Simulation summary

Formula	Symmetry	System	Functional	Remark	ω$_{max}$(Γ) [1/cm]	measured
4H-ZnS	P6$_{3}$mc	P63mc symmetry prior to optimization	DFT-PBEsol	without LO-TO splitting	338	ZnS (F-43m): highest zone-centre phonon 276.9 cm⁻¹ (inelastic neutron scattering at room temperature)